DFT results

crystal & symmetry & functional & mean atomic volume [Å³ per atom] & experiment \\
\hline
chromium orthovanadate (CrVO$_4$) & #31 & PET-OMat-S (machine-learned potential) & 11.1 & CrVO4 (Cmcm): volume 11.38 Å³/atom (diffraction) \\